With vdW-DF2, we obtain for orthorhombic Zn₄Si₂O₇(OH)₂·H₂O (#44) an elastic constant C33 of 115 GPa, an elastic constant C44 of 15.4 GPa and an elastic constant C66 of 20.9 GPa.
Calculations on Cu (Fm-3m) with RPBE yield an elastic constant C33 of 158 GPa, an elastic constant C44 of 72.6 GPa and an elastic constant C66 of 72.6 GPa. When it is measured, the C44 is 75.4 GPa (at room temperature, by averaging published measurements, on single crystals) and the C66 is 75.2 GPa (single crystal).